HSE06@PBE predicts that triclinic BeAgGaS3 (P-1, No. 2) has a calculated energy band gap of 3.1 eV.
DFT (LDA) predicts that zincblende indium monophosphide has a length of lattice vector a of 5.823 Å, a theoretical density of 4.906 g/cm3, a ⟨dNN⟩ of 2.521 Å and a shortest interatomic distance of 2.521 Å. In experiments on InP (F-43m), a = 5.869 Å (cubic) and the density is 4.8 g/cm³ (given as specific gravity).
DFT-PBE gives cubic ordered Ba0.25Sr0.75 (Fm-3m, No. 225) a theoretical density of 2.952 g/cm3, a ⟨dNN⟩ of 4.181 Å, a length of lattice vector a of 9.656 Å, a mean Sr–neighbor distance (8 nearest neighbors) of 4.181 Å and a mean Ba–neighbor distance (8 nearest neighbors) of 4.181 Å.
PET-MAD-S 1.6+D3(BJ) (machine-learned potential) gives Hg4TeSe3 (P-43m) an incompressibility of 46 GPa.
DFT-PBEsol predicts that the (11-20) surface of In2Ga2AlSb5 (R3m) (6.8 Å film) has an E_vac − E_CBM of 4.6 eV.
DFT (LDA) predicts that the (11-20) surface of NbP (P-6m2) (10.0 Å film) (remark: doubtful: it includes the strain energy of another functional's geometry) has a surface energy of 2.7 J m-2.
LDA (VWN) gives orthorhombic ordered HfSi0.5Ge0.5 (Pmmm, No. 47) a calculated energy band gap of 0.0 eV.
PBE0@PBE predicts that the (110) surface plane of tetragonal Pb3S2Se (I4/mmm, No. 139) (9.0 Å thick film) has an ionization potential of 5.0 eV.
DFT-PBE predicts that rhombohedral Ba3Mg2ZnB3O9F3 (R3, No. 146) has a directionally averaged hole effective mass (harmonic mean) of 2.371 mₑ and a ΔH_mix relative to BaZnBO3F (P-6) and BaMgBO3F (P-6) of -1.851 meV atom⁻¹.
DFT (LDA) gives Zr incorporated on the Sn sublattice (Zr_Sn) (site 2 of 2) in orthorhombic MoReSn2S8 (Pmm2, No. 25) (1 out of 4) a DOS near EF (about ±0.4 eV) of 0.319 states/eV per atom.
DFT-PBEsol gives orthorhombic PdZnAl6 (Pmmm, No. 47) a DOS near EF (about ±0.4 eV) of 0.347 states/eV per atom.
DFT-PBEsol gives the (010) surface plane of monoclinic ordered Mg0.5Zn0.5O (C2/m, No. 12) (6.0 Å thick film) an ionization potential of 4.9 eV.
DFT-r2SCAN gives Au incorporated on the Ni sublattice (Au_Ni) (site 5 of 5) in monoclinic Pt3Ni5Si8 (Pm, No. 6) (1 out of 10) a DOS near EF (about ±0.4 eV) of 0.299 states/eV per atom.
DFT-PBE gives a neutral Ge monovacancy (V_Ge) (site 3 of 15) in trigonal ordered Ge0.9375Si0.0625 (P3m1, No. 156) (supercell of 48 atoms) (remark: doubtful: the moment doesn't fit the electron count, so bands are partly filled on this k-mesh) a total spin moment per cell of 0.667 μ_B and a largest atomic spin magnetic moment of 0.060 μ_B.
rev-vdW-DF2 gives a sheet of monoclinic In3Se2S (Cm, No. 8) (layer count 1) (remark: doubtful: it includes the strain energy of another functional's geometry) an enthalpy of formation of -0.5 eV/atom.
GFN1-xTB (tight binding) gives the neutral Se self-interstitial (Se_i) in hexagonal NbWSe4 (P-6m2, No. 187) (supercell of 54 atoms) a DOS near EF (about ±0.4 eV) of 0.468 states/eV per atom.
DFT-PBEsol gives the (100) surface plane of rutile tin(IV) oxide (4.8 Å thick film) a ⟨dNN⟩ of 2.017 Å, a distance between the top and bottom atomic planes of the slab of 4.463 Å and a shortest interatomic distance of 2.011 Å.
r²SCAN+D3(BJ)-ATM gives Bi incorporated on the Sn sublattice (Bi_Sn) in monoclinic SnGe2O6 (C2, No. 5) (1 out of 4) an energy of substitution of 2.6 eV.
DFT-PBE predicts that cubic ZrTa3C4 (Pm-3m, No. 221) has a cell volume per atom of 12 Å³ per atom.
PBEsol+D3 predicts that the (11-20) surface of GaAl4P5 (R3m) (3.9 Å film) has an ionization potential of 5.8 eV.
DFT-PBE predicts that the (0001) surface plane of rhombohedral InCu3O2 (R-3m, No. 166) (9.8 Å thick film) has a ⟨dNN⟩ of 1.946 Å, a distance between the top and bottom atomic planes of the slab of 7.697 Å and a shortest interatomic distance of 1.834 Å.
DFT-r2SCAN gives B incorporated on the C sublattice (B_C) in Nb2CP MAX phase (1 out of 8) a length of lattice vector a of 3.311 Å, a length of lattice vector c of 11.54 Å, an average distance from the impurity site to the 6 nearest atoms of 2.267 Å and an atomic volume change ΔΩ/Ω0 of 0.401 %.
DFT-PBE predicts that the (11-20) surface plane of trigonal HfTaNbC3 (P3m1, No. 156) (9.5 Å thick film) has a work function φ of 3.4 eV.
PET-OMat-S (machine-learned potential) predicts that alpha-TeO2 (P41212) has a cell volume per atom of 16 Å³ per atom. Experimentally, it has a volume of 14.66 Å³/atom (diffraction).
DFT-HSE06 gives a sheet of indium(II) sulfide an E_vac − E_CBM of 4.0 eV.
PBE+D3(BJ) gives Sn incorporated on the In sublattice (Sn_In) (site 3 of 3) in trigonal ordered In0.75Ga0.25S (P3m1, No. 156) (1 out of 12) a length of lattice vector a of 3.810 Å, a length of lattice vector c of 16.07 Å, an average distance from the impurity site to the 4 nearest atoms of 2.669 Å and an atomic volume change ΔΩ/Ω0 of 0.792 %.
DFT-r2SCAN predicts that B incorporated on the C sublattice (B_C) (next to 5 Ti and 1 Zr) in tetragonal TiZrCN (P4mm, No. 99) (1 out of 8) has an energy of substitution of 0.9 eV.
DFT-r2SCAN gives I substituting for Cl in K3BaSe2Cl (P4/mmm) (1 in 4) a length of lattice vector a of 6.582 Å, a length of lattice vector c of 6.490 Å, an average distance from the impurity site to the 6 nearest atoms of 3.427 Å and an atomic volume change ΔΩ/Ω0 of 2.265 %.
WC gives the (0001) surface plane of beta-trisilicon tetranitride (P63/m, No. 176) (7.3 Å thick film) an E_vac − E_CBM of 3.9 eV. When Si3N4 (amorphous) is measured, the electron affinity is 2.1 eV.
DFT (LDA) gives ilmenite-type zinc metatitanate a calculated smallest direct gap of 2.981 eV. In experiments on it, the band gap is 3.1 eV.
DFT-PBE gives orthorhombic Au4PbSiP4 (Amm2, No. 38) (remark: doubtful: it includes the strain energy of another functional's geometry) a ΔH_mix relative to Au2PbP2 (Cmcm) and Au2SiP2 (Cmcm) of -13.10 meV atom⁻¹.
DFT-PBEsol predicts that the (100) surface of AuSn2Sb2 (Aea2) (6.6 Å film) has a surface energy of 0.4 J m-2.